## Ni3InSnS2 [R-3m], +1.5% biaxial strain in the (0001) plane
HISS results
mean atomic volume: 16.2 Å3/atom

## Y6CP2S3 [No. 12]
DFT (r2SCAN) results
mean atomic volume: 21.1 Å3/atom

## Mg2Ga2O2Se3 [No. 164]
optPBE-vdW results
mean atomic volume: 19.3 Å3/atom

## SiO2 [Ama2]
rigid-ion Morse (force field) results
remark: doubtful
mean atomic volume: 17.0 Å3/atom
expt.: SiO2 (P3221): volume = 12.58 Å³/atom (298 K, diffraction)

## Cu2In2SiGeSe8 [C2]
DFT (r2SCAN) results
mean atomic volume: 25.5 Å3/atom

## CuGaSeTe [No. 160]
HSE06+D3(BJ) results
mean atomic volume: 23.1 Å3/atom

## CaRuSi3 [No. 65]
PET-OMat-S (machine-learned potential) results
mean atomic volume: 18.4 Å3/atom

## In8As7Sb [No. 146], +3% uniaxial strain along [11-20]
SevenNet-0 (machine-learned potential) results
mean atomic volume: 27.9 Å3/atom

## Nb2Co2GeSi [No. 26], at 8 GPa
DFT (r2SCAN) results
mean atomic volume: 13.1 Å3/atom

## Mn2Co2Ni3 [Cmmm]
SevenNet-0 (machine-learned potential) results
remark: not the ground state
mean atomic volume: 11.0 Å3/atom

## Ba3SrMg2Si4O14 [Cm], +3% uniaxial strain along [010]
PET-OMAD-S (machine-learned potential) results
mean atomic volume: 15.0 Å3/atom

## Ni5LiP [No. 123], +1.5% uniaxial strain along [110]
DFT (r2SCAN) results
mean atomic volume: 11.1 Å3/atom

## Zr4NbC3N2 [R-3m]
DFT (PBEsol) results
mean atomic volume: 12.0 Å3/atom

## TlLiZnS2 [I-4m2]
DFT (r2SCAN) results
mean atomic volume: 20.7 Å3/atom

## BaSr3Ti4O12 [No. 38]
DFT (PBEsol) results
mean atomic volume: 12.1 Å3/atom

## UCo6Ge6 [P6/mmm], +0.8% uniaxial strain along [11-20]
MACE-MPA-0 (machine-learned potential) results
mean atomic volume: 13.7 Å3/atom

## α-MoB2, -1.5% biaxial strain in the (11-20) plane
WC results
mean atomic volume: 8.5 Å3/atom
expt.: unstrained MoB2 (P6/mmm): volume = 8.14 Å³/atom (diffraction)

## LaIrSbO6 [No. 149]
DFT (PBEsol) results
mean atomic volume: 13.9 Å3/atom

## Ti2Pt3S3Se7 [No. 156], at 1 GPa
r2SCAN+D3(BJ) results
mean atomic volume: 20.3 Å3/atom

## In2GaB2N5 [No. 8]
DFT (r2SCAN) results
mean atomic volume: 10.2 Å3/atom

## K2Li2HfSe4 [No. 12]
SCAN results
mean atomic volume: 24.0 Å3/atom

## Ru7Pt [No. 42], +1% uniaxial strain along [010]
DFT (r2SCAN) results
mean atomic volume: 13.8 Å3/atom

## CsRbOsO4 [No. 5]
hybrid DFT (HSE06) results
mean atomic volume: 27.8 Å3/atom

## IrCo5Al2 [Amm2]
DFT (r2SCAN) results
mean atomic volume: 11.9 Å3/atom

## Zn2GeTe4 [No. 121]
PET-OMAD-S (machine-learned potential) results
mean atomic volume: 29.7 Å3/atom

## PbCdSe2 [No. 122]
DFT (r2SCAN) results
mean atomic volume: 34.0 Å3/atom

## PdNiAu6 [No. 139], -2% biaxial strain in the (001) plane
DFT (PBEsol) results
mean atomic volume: 15.8 Å3/atom

## RuAg [No. 221]
DFT (r2SCAN) results
mean atomic volume: 15.3 Å3/atom

## Pd5Au [No. 123]
vdW-DF-cx results
mean atomic volume: 15.1 Å3/atom

## Ti2CoSi2 [No. 127]
TM results
mean atomic volume: 13.5 Å3/atom

## Sc5Ir4Pd [No. 123]
DFT (PBEsol) results
mean atomic volume: 16.5 Å3/atom

## AlB2-type NbB2 [No. 191]
DFT (PBEsol) results
mean atomic volume: 9.1 Å3/atom